PBE run on Ta₂MoC₃ (I4/mmm, tetragonal), -3% uniaxial strain parallel to [100] finished: cell length c = 13.41 Å, calculated density = 12.61 g cm⁻³, average nearest-neighbor distance ⟨dNN⟩ = 2.185 Å, shortest bond length from Mo to its first coordination sphere = 2.203 Å, d_max from Mo to its first coordination shell = 2.257 Å, average lateral strain = 0.817 %
PBE+D3(BJ) run on AlBN₂ (P6̄m2, hexagonal) (remark: doubtful) finished: cell length c = 6.766 Å
PBE run on Hf₂GeSiO₈ (I4̄, tetragonal), -1.5% (110) biaxial strain finished: cell length c = 10.40 Å, calculated density = 8.075 g cm⁻³, average nearest-neighbor distance ⟨dNN⟩ = 1.790 Å, shortest bond length from Ge to its first coordination sphere = 1.778 Å, d_max from Ge to its first coordination shell = 1.784 Å, lattice strain perpendicular to the (110) planes = 1.248 %
PBEsol run on Ba2TaSnO6 (P4/mmm), +2.4% biaxial strain in the (100) plane finished: cell length c = 8.632 Å, calculated density = 7.404 g cm⁻³, average nearest-neighbor distance ⟨dNN⟩ = 2.222 Å, shortest bond length from Ba to its first coordination sphere = 2.954 Å, d_max from Ba to its first coordination shell = 3.050 Å, lattice strain perpendicular to the (100) planes = -1.179 %
PBE+D3(BJ) run on α-mercury(II) sulfide, -1.5% (101̄0) biaxial strain finished: cell length c = 9.368 Å, calculated density = 8.250 g cm⁻³, average nearest-neighbor distance ⟨dNN⟩ = 2.411 Å, shortest bond length from S to its first coordination sphere = 2.408 Å, d_max from S to its first coordination shell = 2.414 Å, lattice strain perpendicular to the (101̄0) planes = 1.340 %; vs expt.: unstrained HgS (cinnabar, P3121): a = 4.15, c = 9.5 Å, density = 8.176 g/cm³ (298 K, artificial)
PBE+D3(BJ) run on 3R-MoSSe (R3m, rhombohedral), -2% uniaxial strain parallel to [112̄0] finished: cell length c = 18.47 Å, calculated density = 6.330 g cm⁻³, average nearest-neighbor distance ⟨dNN⟩ = 2.434 Å, shortest bond length from S to its first coordination sphere = 2.392 Å, d_max from S to its first coordination shell = 2.407 Å, average lateral strain = 0.441 %
PBE+D3(BJ) run on 1T-stannic selenide (P3̄m1, trigonal), pressurized to 4 GPa (remark: doubtful) finished: cell length c = 5.615 Å; vs expt.: SnSe2 (P-3m1) at ambient pressure: c = 6.14 Å (powder, X-ray diffraction)
PBE run on rhombohedral perovskite potassium metaniobate, +0.5% uniaxial strain parallel to [112̄0] finished: cell length c = 7.059 Å, calculated density = 4.455 g cm⁻³, average nearest-neighbor distance ⟨dNN⟩ = 2.068 Å, shortest bond length from Nb to its first coordination sphere = 1.883 Å, d_max from Nb to its first coordination shell = 1.918 Å, average lateral strain = -0.199 %; vs expt.: unstrained KNbO3 (Amm2): density = 4630 kg/m³ (single crystal)
PBEsol run on SiSn (R3̄m, rhombohedral), +2% (112̄0) biaxial strain finished: cell length c = 21.11 Å, calculated density = 4.406 g cm⁻³, average nearest-neighbor distance ⟨dNN⟩ = 2.491 Å, shortest bond length from Si to its first coordination sphere = 2.370 Å, d_max from Si to its first coordination shell = 2.634 Å, lattice strain perpendicular to the (112̄0) planes = -1.036 %
PBE run on Al2AsP (P3m1), +1.5% biaxial strain in the (10-10) plane finished: cell length c = 6.610 Å, calculated density = 2.935 g cm⁻³, average nearest-neighbor distance ⟨dNN⟩ = 2.426 Å, shortest bond length from As to its first coordination sphere = 2.457 Å, d_max from As to its first coordination shell = 2.513 Å, lattice strain perpendicular to the (101̄0) planes = -0.907 %
rev-vdW-DF2 run on B₂NAs (P6̄m2, hexagonal) (remark: doubtful) finished: cell length c = 6.646 Å
PBEsol run on Sr2ZrHfO6 (I4/m), +1.5% biaxial strain in the (110) plane finished: cell length c = 8.422 Å, calculated density = 6.460 g cm⁻³, average nearest-neighbor distance ⟨dNN⟩ = 2.188 Å, shortest bond length from O to its first coordination sphere = 2.062 Å, d_max from O to its first coordination shell = 2.113 Å, lattice strain perpendicular to the (110) planes = -0.769 %
PBEsol run on Ti₃Co₃Ge₂Si (P6̄, hexagonal), +0.75% (101̄0) biaxial strain finished: cell length c = 3.757 Å, calculated density = 6.900 g cm⁻³, average nearest-neighbor distance ⟨dNN⟩ = 2.404 Å, shortest bond length from Si to its first coordination sphere = 2.289 Å, d_max from Si to its first coordination shell = 2.576 Å, lattice strain perpendicular to the (101̄0) planes = -0.641 %
PBE run on RuPtGeSi (P2₁, monoclinic) (remark: doubtful) finished: cell length c = 5.158 Å
PBEsol run on K₁₀N₃Cl (P6̄m2, hexagonal) finished: cell length c = 5.392 Å, calculated density = 1.564 g cm⁻³, average nearest-neighbor distance ⟨dNN⟩ = 2.871 Å
PBEsol run on AgCrS2 (R3m), +0.75% uniaxial strain along [1-100] finished: cell length c = 19.95 Å, calculated density = 5.320 g cm⁻³, average nearest-neighbor distance ⟨dNN⟩ = 2.375 Å, shortest bond length from S to its first coordination sphere = 2.355 Å, d_max from S to its first coordination shell = 2.646 Å, average lateral strain = -0.204 %; vs expt.: unstrained AgCrS2 (trigonal layered R3m): a = 3.499, c = 20.549 Å (ceramic, 300 K, powder XRD)